The neutral Vac$_{\mathrm{Cu}}$ defect in cubic InCuCoSc (space group F-43m) (32-site supercell, all Δμ = 0 relative to the elemental phases) was studied in MACE-MPA-0 (machine-learned potential), where its defect formation energy equals 0.22 eV. A neutral Ge vacancy (next to 2 Ge and 2 Si) in SiGe (space group Imm2) (32-atom cell, Ge-rich) was studied in DFT (PBEsol), where its defect formation energy equals 2.64 eV. The P$_{\mathrm{O}}$ defect in α-tellurium dioxide (6.25% P doping) was studied in DFT (PBEsol), where its total spin moment per cell equals 1 μB and its maximum atom-resolved spin moment equals 0.398 μB. Within hybrid DFT (HSE06), orthorhombic Cd$_{5}$STe$_{4}$ (space group Imm2) is found to have a calculated lowest direct band-gap energy E$_{dir}$ of 1.327 eV. Within hybrid DFT (HSE06), the (101) surface of Sr4SnP (space group P4/mmm) (17.4 Å film) is found to have a workfunction of 1.99 eV. Within DFT (PBEsol), the orthorhombic Pd$_{3}$Se(100) surface (space group Cmcm) (thickness t = 3.8 Å) is found to have a workfunction of 4.54 eV. the trigonal ScY$_{3}$C$_{2}$Se$_{2}$(11-20) surface (space group P3m1) (thickness t = 3.7 Å) was studied in DFT (LDA), where its ionization potential equals 3.98 eV. hexagonal AlMnY$_{3}$S$_{7}$ (space group P6$_{3}$) was studied in DFT (r2SCAN), where its total spin moment per cell equals 10 μB and its maximum atom-resolved spin moment equals 4.355 μB. Within hybrid DFT (HSE06), the tetragonal MnHf$_{2}$B$_{2}$(101) surface (space group P4/mbm) (thickness t = 7.3 Å) is found to have a magnetic moment per atom of 0.39 μ_B/atom. Within GAM, orthorhombic Pt$_{3}$PdZr$_{2}$Si$_{4}$ (space group C222) (remark: doubtful: it includes the strain energy of another functional's geometry) is found to have an E$_{mix}$ (ref. ZrPt$_{2}$Si$_{2}$ and ZrPd$_{2}$Si$_{2}$, both I4/mmm) of -15.33 meV per atom. Within v2-sregTM, the neutral Rh$_{\mathrm{Li}}$ defect in layered RhLiO$_{2}$ (28-atom host supercell) is found to have a total spin moment per cell of 1.999 μB and a maximum atom-resolved spin moment of 1.386 μB. hexagonal Sn$_{2}$In$_{3}$RhLa$_{3}$ (space group P-62m) was studied in rev-vdW-DF2, where its N(E) within ~0.2 eV of E$_{F}$ equals 0.419 states/eV per atom. Within BEEF-vdW, monoclinic SnPb$_{4}$Se$_{4}$Te (space group Cm) is found to have a calculated electronic band gap of 0.38 eV. Measurements on SnPb4Se4Te (alloy, Fm-3m) find a band gap of 0.14 eV (300 K, handbook value). Within PET-OMat-S (machine-learned potential), Y2PdGa2 (space group C2/m) is found to have a lowest zone-centre optic mode frequency (negative when imaginary) of 64.59 cm⁻¹. Within DFT (PBEsol), the (100) surface of Hf2CrSi2 (space group P4/mbm) (6.4 Å film) is found to have a calculated electronic band gap of 0.00 eV. the trigonal MoVC(11-20) surface (space group P3m1) (thickness t = 5.9 Å) was studied in r2SCAN+SOC, where its workfunction equals 3.92 eV. A neutral Ge vacancy in Ca3Au4Ge2 (space group C2/m) (36-atom cell, from the pure elements) was studied in PET-OMat-S (machine-learned potential), where its defect formation energy equals 0.95 eV. The Ga$_{\mathrm{Pt}}$ defect in trigonal PtZr$_{2}$S$_{6}$ (space group P-3m1) (1 in every 4 substituted) was studied in r2SCAN+D3(BJ), where its cell parameter a equals 3.623 Å, its unit-cell parameter c equals 16.72 Å, its ⟨d$_{NN}$⟩ (dopant site, 6-fold coordination) equals 2.477 Å and its relative variation of the volume per atom equals -0.700 %. The neutral Vac$_{\mathrm{Sr}}$ defect in tetragonal Fe$_{2}$SrBaO$_{6}$ (space group P4/mmm) (40-atom host supercell) was studied in DFT (PBEsol) (remark: doubtful: two programs disagree under PBEsol), where its total spin moment per cell equals 27.61 μB. The In$_{\mathrm{Zn}}$ defect in tetragonal ZnPd$_{4}$Mn$_{3}$ (space group I4/mmm) (1 in every 4 substituted) was studied in r2SCAN+rVV10 (remark: doubtful: it includes the strain energy of another functional's geometry), where its substitution energy E$_{sub}$ equals 0.05 eV. orthorhombic HgCd$_{2}$SeTe$_{2}$ (space group Cmc2$_{1}$) was studied in DFT (r2SCAN), where its calculated electronic band gap equals 0.57 eV. the trigonal Mn$_{2}$PbCl$_{6}$(11-20) surface (space group P-31m) (thickness t = 12.9 Å) was studied in hybrid DFT (HSE06), where its E$_{surf}$ equals 0.17 J m-2. Within DFT (PBEsol), the trigonal ZnSrLiF$_{6}$(11-20) surface (space group P312) (thickness t = 5.1 Å) is found to have a N(E) within ~0.2 eV of E$_{F}$ of 1.116 states/eV per atom. the tetragonal Cd$_{3}$BeTe$_{4}$(100) surface (space group I-42m) (thickness t = 9.4 Å) was studied in DFT (r2SCAN), where its electron affinity equals 4.65 eV.